With PBEsol, we obtain for BeGaAlTe<sub>4</sub> (I-4, no. 82) (+1.6% (001) biaxial strain, out-of-plane dimension fixed) (remark: without LO-TO splitting) a highest zone-center phonon of 448 cm⁻¹. Experimentally, unstrained ZnSnP2 (chalcopyrite, I-42d) has a band gap of 1.66 eV (at Γ). With LDA, we obtain for chalcopyrite zinc tin phosphide (under uniaxial strain of -1.5% in the [110] direction) a calculated smallest direct gap of 0.596 eV. Calculations on InAl<sub>2</sub>BP<sub>4</sub> (R3m, no. 160) (at a pressure of 4 GPa) with PBEsol+SOC (remark: doubtful: the gap is so narrow that the bands may be crossed or inverted) yield a calculated smallest direct gap of 0.110 eV. Calculations on Pb<sub>2</sub>CdSnTe<sub>4</sub> (R3m, no. 160) (under uniaxial strain of +1% in the [0001] direction) with r²SCAN yield a volume of 33 Å³ per atom. With MACE-MPA-0 (machine-learned potential), we obtain for Ba<sub>2</sub>AgCu (R3m, no. 160) a bulk modulus of 12 GPa. With PBEsol, we obtain for LaBiO<sub>4</sub> (C2/c, no. 15) (remark: doubtful) a mean electronic relative permittivity of 5.794 and a long-wavelength refractive index (mean over directions) of 2.407. Calculations on In<sub>5</sub>P<sub>4</sub>Sb (Imm2, no. 44) with PET-MAD-S 1.6 (machine-learned potential) (remark: without LO-TO splitting) yield a highest zone-center phonon of 328 cm⁻¹. Calculations on WAu5 (P2/m) with MACE-MPA-0 (machine-learned potential) yield a volume of 18 Å³ per atom. Calculations on Na<sub>2</sub>CaMgAs<sub>2</sub> (P-4m2, no. 115) with r²SCAN yield a lowest optical phonon at the zone centre (negative if imaginary) of 15.06 cm⁻¹, a mean electronic relative permittivity of 6.434 and a long-wavelength refractive index (mean over directions) of 2.537. With HSE06, we obtain for CuAgSb (P4/nmm, no. 129) a lowest optical phonon at the zone centre (negative if imaginary) of 57.88 cm⁻¹. With OFR2, we obtain for LaPt<sub>2</sub>Ag<sub>3</sub> (P6/mmm, no. 191) a formation energy of -0.5 eV per atom. With PBEsol, we obtain for Na<sub>2</sub>CdZn<sub>3</sub>AlGaTe<sub>8</sub> (P1, no. 1) a lowest optical phonon at the zone centre (negative if imaginary) of 28.05 cm⁻¹. Calculations on Nb2PdC (R-3m) with PBEsol (remark: without LO-TO splitting) yield a highest zone-center phonon of 670 cm⁻¹. With MACE-MPA-0+D3(BJ) (machine-learned potential), we obtain for MgCdZn<sub>3</sub>Te<sub>5</sub> (R3m, no. 160) a lowest optical phonon at the zone centre (negative if imaginary) of 20.38 cm⁻¹. With PBEsol, we obtain for BaRhIrSi<sub>2</sub> (I-4m2, no. 119) a calculated band gap of 0.0 eV. Calculations on Mg<sub>3</sub>BN<sub>3</sub> (magnesium boron nitride) (P4/mmm, no. 123) (biaxially strained by -1% in the (001) plane) with LDA yield an energy relative to the unstrained cell of 2.367 meV/atom and a mean in-plane stress, positive in tension of -3.227 GPa. Calculations on CdZn<sub>3</sub>SeTe<sub>3</sub> (Pmm2, no. 25) with HSE06 yield a calculated smallest direct gap of 1.894 eV. With HISS, we obtain for W<sub>2</sub>Au<sub>3</sub>Zn (P4/mmm, no. 123) a calculated band gap of 0.0 eV. With PBEsol, we obtain for CaHfPt2 (P4/mmm) (on the lattice of CaHfNi2) a phonon-limited resistivity at 300 K of 12 μΩ cm. In experiments on VC (Fm-3m), the volume is 9.14 Å³/atom (diffraction). With HSE06, we obtain for cubic vanadium carbide a volume of 9 Å³ per atom. Calculations on SrAlGaTe<sub>4</sub> (I222, no. 23) with PBEsol yield a longitudinal speed of sound in a polycrystal of 3.152 km/s, a transverse speed of sound in a polycrystal of 1.836 km/s and an elastic Debye temperature of 191.5 K. Calculations on Cd<sub>4</sub>MgZnSe<sub>5</sub>Te (Cm, no. 8) with r2SCAN0+SOC yield a calculated band gap of 2.5 eV. Calculations on GdGa<sub>3</sub>O<sub>6</sub> (R3, no. 146) (under uniaxial strain of +1.2% in the [0001] direction) with PET-OMat-S (machine-learned potential) yield a lowest optical phonon at the zone centre (negative if imaginary) of 120.6 cm⁻¹. With PET-OMat-S (machine-learned potential), we obtain for Sr<sub>2</sub>CuZn (R3m, no. 160) a lowest optical phonon at the zone centre (negative if imaginary) of 70.00 cm⁻¹. With CHGNet 0.3.0 (machine-learned potential), we obtain for scheelite-type BaWO4 (I41/a) a volume of 18 Å³ per atom. With LDA, we obtain for 10H-ZnS (P63mc) (+0.75% biaxial strain in the (11-20) plane) an energy relative to the unstrained cell of 0.953 meV/atom and a mean in-plane stress, positive in tension of 1.111 GPa. Calculations on CdMg<sub>3</sub>STe<sub>3</sub> (R3m, no. 160) with r2SCAN+rVV10 (remark: doubtful) yield a hole mass (harmonic mean over directions) of 0.430 m_e. With r²SCAN, we obtain for Na<sub>2</sub>CaCl<sub>4</sub> (C2/m, no. 12) a volume of 26 Å³ per atom. As measured, CdS (F-43m) has a volume of 24.81 Å³/atom (diffraction). With PBEsol, we obtain for NaCl-type cadmium sulfide a volume of 20 Å³ per atom. With PBEsol, we obtain for NaNCO (Cmcm, no. 63) a calculated band gap of 4.5 eV. Calculations on PdCu<sub>5</sub> (P-62m, no. 189) with PBEsol yield a density of states within about 0.2 eV of the Fermi level of 0.352 states/eV per atom, a Drude plasma energy (mean over directions) of 7.225 eV, a Drude plasma energy (in the basal plane) of 7.474 eV, a Drude plasma energy (along c) of 6.699 eV, a resistivity times mean free path, ρλ (mean over directions) of 8.008 10⁻¹⁶ Ω m² and a resistivity times mean free path, ρλ (in the basal plane) of 7.402 10⁻¹⁶ Ω m². Experiment gives TaGe2 (P6222) a volume of 15.79 Å³/atom (diffraction). Calculations on CrSi2-type tantalum digermanide with SevenNet-0 (machine-learned potential) yield a volume of 16 Å³ per atom.